Calculated properties

## ordered AlP0.125As0.875 (No. 146), neutral As on the Al site (site 4 of 4), 64 atoms/cell
DFT-HSE06 results
computed widest gap near the Fermi level: 1.085 eV
computed gap between filled and empty levels: 1.085 eV

## yttrium iridium oxide Y6IrO12 (No. 148)
DFT (LDA) results
computed widest gap near the Fermi level: 2.766 eV
computed gap between filled and empty levels: 0.338 eV

## eulytite (Bi4Si3O12), Ag incorporated on the Si sublattice, 1 in every 6 substituted
DFT-HSE06 results
computed widest gap near the Fermi level: 2.844 eV
computed gap between filled and empty levels: 0.000 eV
net spin moment of the cell: 1 μB
largest spin moment on one atom: 0.072 μB
experiment: undoped Bi4Si3O12 (I-43d): optical gap 4.35 eV (single crystal, transmission cut-off wavelength)

## Ag3TiF7 (R3m)
DFT-HSE06 results
computed widest gap near the Fermi level: 3.361 eV
computed gap between filled and empty levels: 3.361 eV

## kyanite (Al2SiO5) (No. 2), Mo incorporated on the Si sublattice (site 2 of 2), 1 in every 4 substituted
DSH results
computed widest gap near the Fermi level: 5.696 eV
computed gap between filled and empty levels: 5.696 eV
net spin moment of the cell: 2 μB
largest spin moment on one atom: 1.156 μB
experiment: undoped Al2SiO5 (kyanite, P-1): band gap 9.4 eV (300 K, normal-incidence specular reflectance)

## rubidium sodium manganese hydride Rb2NaMnH6 (No. 164), neutral Mn-site vacancy, 60 atoms/cell
DFT-HSE06 results
remark: doubtful
computed widest gap near the Fermi level: 1.477 eV

## scandium indium gallium oxide ScInGa2O6 (No. 8)
PBE0 results
computed widest gap near the Fermi level: 4.545 eV
computed gap between filled and empty levels: 4.545 eV

## LaNi2O4 (I41/a)
CAM-B3LYP results
computed widest gap near the Fermi level: 0.333 eV
computed gap between filled and empty levels: 0.000 eV
largest spin moment on one atom: 0.610 μB

## ordered Sn0.3Ge0.1Si0.6 (No. 8), neutral Ge on the Si site (site 1 of 6), 30 atoms/cell
DFT-HSE06 results
computed widest gap near the Fermi level: 0.351 eV
computed gap between filled and empty levels: 0.351 eV

## AgInTe2 (I-42d), Se substituting for Te, 1 in 16
M06-SX results
computed widest gap near the Fermi level: 1.106 eV
computed gap between filled and empty levels: 1.106 eV
experiment: undoped AgInTe2 (I-42d): band gap 0.96 eV

## LaTaN2O (Fmm2), Si substituting for N (6-fold site), 1 in 16
DFT-HSE06 results
computed widest gap near the Fermi level: 0.549 eV
computed gap between filled and empty levels: 0.000 eV
experiment: undoped LaTaN2O (phase not stated): optical gap 2.0 eV (powder, diffuse reflectance onset)

## rocksalt MgSe (No. 225), Co incorporated on the Mg sublattice, 1 in every 27 substituted
TM results
remark: doubtful: the moment doesn't fit the electron count, so bands are partly filled on this k-mesh
computed widest gap near the Fermi level: 1.595 eV
computed gap between filled and empty levels: 0.000 eV
experiment: undoped MgSe (zincblende, F-43m): band gap 4.0 eV